When Mn3IrN (P-4m2) (uniaxial ε_[100] = -2.4%, ε⊥ = 0) is calculated with PBE, the DOS within ~0.4 eV of EF is 0.657 states/eV per atom, the largest single-site spin moment (m_max) is 2.646 μB, the energy difference ΔE with respect to the unstrained lattice is 7.938 meV per atom and the stress along the uniaxial loading direction (positive for tension) is -9.206 GPa. When Zr2Tl3Al3 (P-4m2) is calculated with r2SCAN, the DOS within ~0.2 eV of EF is 0.475 states/eV per atom. We ran PET-OMAD-S (machine-learned potential) on Ba3Cd2Bi3 (P-4m2) and found that its atomic volume is 36.9 Å³/atom. We ran LDA on NaKTaNbO6 (R3) and found that its polycrystalline shear modulus in the Voigt-Reuss-Hill approximation is 71.99 GPa, its Hill-averaged Young's modulus is 184.2 GPa, its single-crystal elastic constant C11 is 246.5 GPa, its single-crystal elastic constant C12 is 80.75 GPa and its single-crystal elastic constant C13 is 85.49 GPa. We ran PBE on In4NP2As (R3m) and found that its single-crystal elastic constant C44 is 24.93 GPa. We ran RPBE on yttrium oxide (Y2O3) (R-3c) (+1.5% equibiaxial strain in (0001)) and found that its atomic volume is 15.3 Å³/atom. In the lab, unstrained Y2O3 (Ia-3) shows a volume of 14.87 Å³/atom (diffraction). When RuCo2PtSi8 (R3m) (-1% equibiaxial strain in (0001)) is calculated with SevenNet-0 (machine-learned potential), the atomic volume is 14.1 Å³/atom. When PtPdGeSi (Pmn21) is calculated with PBEsol, the formation energy from the elements is -0.60 eV atom⁻¹. When TaNiAl2 (I4/mmm) is calculated with PET-OMat-S (machine-learned potential), the bulk modulus B0 is 139 GPa. When AsNbS4 (Cm) (same cell size and shape as SbNbS4) is calculated with r2SCAN+D3(BJ), the average nearest-neighbour interatomic distance is 2.379 Å and the average distance from the As site to its 6 nearest neighbors is 2.656 Å. When anatase titanium dioxide is calculated with LDA, the static dielectric constant κ is 43.2. When TiO2 (I41/amd) is measured, the static permittivity is 31 (anatase, average over directions). We ran SevenNet-l3i5+D3(BJ) (machine-learned potential) on 2H-tungsten diselenide (+0.5% equibiaxial strain in (0001)) and found that its atomic volume is 20.1 Å³/atom. Experimentally, unstrained WSe2 (P63/mmc) has a volume of 20.15 Å³/atom (diffraction). We ran r2SCAN on alpha-Sn (Fd-3m) (remark: without LO-TO splitting) and found that its highest Γ-point phonon frequency is 192 cm^-1. In the lab, Sn (diamond cubic (alpha-Sn), Fd-3m) shows a highest zone-centre phonon of 198 cm⁻¹ (film, 300 K, Raman spectroscopy). We ran LDA on Si2CGe (P-4m2) and found that its atomic volume is 14.6 Å³/atom. We ran SevenNet-0 (machine-learned potential) on RhAgCuAl (F-43m) and found that its single-crystal elastic constant C11 is 136.3 GPa, its single-crystal elastic constant C12 is 152.8 GPa and its single-crystal elastic constant C44 is 26.08 GPa. When KLiMn3O6 (C2) is calculated with PBE+U (remark: doubtful), the CBM effective mass is 3.64 m_0. We ran PBE on GeSi7C8 (P3m1) and found that its atomic volume is 10.7 Å³/atom. We ran SCAN on tetragonal cesium superoxide (I4/mmm) (-2% equibiaxial strain in (001)) and found that its computed bandgap is 0.00 eV. When PtZn2 (Fm-3m) is calculated with MACE-MPA-0 (machine-learned potential), the longitudinal sound velocity vl (polycrystalline) is 3.411 km/s, the S-wave velocity of the polycrystalline material is 1.145 km/s and the ΘD (elastic) is 148.9 K. When Mg2Cd3Te5 (Imm2) is calculated with MACE-MPA-0 (machine-learned potential), the formation energy from the elements is -0.65 eV atom⁻¹. When Cd2SeTe (P3m1) is calculated with Stillinger-Weber (force field) (remark: without LO-TO splitting), the highest Γ-point phonon frequency is 242 cm^-1. When HfCrN2 (P-3m1) (same cell size and shape as HfMoN2) is calculated with PBE, the average nearest-neighbour interatomic distance is 2.197 Å and the average distance from the Cr site to its 6 nearest neighbors is 2.149 Å. When ZnPb (P-6m2) is calculated with revTPSS, the DOS within ~0.2 eV of EF is 0.386 states/eV per atom. We ran PBE+U on Ag5BiMnO6 (P-31c) and found that its unit-cell parameter a is 5.907 Å and its c is 12.46 Å.